Computed values

compound	space group	system	functional	remark	result	lab value
tetragonal TiV5W2	I4/mmm	-	DFT-HSE06	-	calculated VBM–CBM gap 0.00 eV	-
monoclinic GeIBr2	C2/m	under 2 GPa	r²SCAN+D3(BJ)	-	average volume per atom 32.8 A^3/atom	-
cubic zinc hexafluorotitanate (ZnTiF6)	Fm-3m	-	r²SCAN+D3(BJ)	without LO-TO splitting	highest Γ-point phonon frequency 688 cm⁻¹	-
Na2SnTeO6	R3	-	SevenNet-l3i5 (machine-learned potential)	-	average volume per atom 13.8 A^3/atom	Na2SnTeO6 (P21/c): volume = 11.35 Å³/atom (diffraction)
rhombohedral Cu3InSnSe2	R-3m	-	PET-OMat-S (machine-learned potential)	without LO-TO splitting	highest Γ-point phonon frequency 259 cm⁻¹	-
rhombohedral BeHgS2	R3m	-	DFT-r2SCAN	-	electron band mass 0.17 m_0	-
orthorhombic CaLaSi2	Cmcm	-	PET-OMAD-S (machine-learned potential)	without LO-TO splitting	highest Γ-point phonon frequency 346 cm⁻¹	-
orthorhombic AlGa2B2P5	Imm2	-	DFT-r2SCAN	-	hole eff. mass (directional harmonic avg.) 0.300 m_0; maximum zone-centre phonon frequency ω_max of the modelled cell 693.7 cm⁻¹; mixing enthalpy with respect to Imm2 Al3B2P5 and Imm2 Ga3B2P5 -2.840 meV per atom	-
monoclinic ordered BeHg0.5Zn0.5S2	Cm	fixed Be2HgZnSe4 cell	DFT-PBEsol	-	wavenumber of the lowest-lying optical phonon at the Brillouin zone centre (negative if imaginary) 45.55 cm⁻¹	-
tetragonal Cu2ZnZrSe4	I-42m	shear strain of +3% between the [001] and [100] directions	DFT-PBEsol	-	wavenumber of the lowest-lying optical phonon at the Brillouin zone centre (negative if imaginary) 42.21 cm⁻¹	-
orthorhombic WPt	Amm2	-	OFR2	-	average volume per atom 15.2 A^3/atom	-
tetragonal Y6InAgZn4	I4/mmm	-	DFT-HSE06	without LO-TO splitting	highest Γ-point phonon frequency 176 cm⁻¹	-
orthorhombic ordered In0.5Ga0.5P0.5As0.5	Pmm2	-1.2% uniaxial strain parallel to [001]	DFT (LDA)	-	average volume per atom 23.4 A^3/atom	-
TiNbAu	P4/nmm	at 16 GPa	SCAN+rVV10	-	average volume per atom 15.6 A^3/atom	-
cubic Ti3Sb	Pm-3n	-	DFT-HSE06	-	average volume per atom 17.4 A^3/atom	volume = 17.76 Å³/atom (diffraction)
cubic Cs2LiSb	F-43m	-	DFT-HSE06	-	formation energy -0.33 eV/atom	-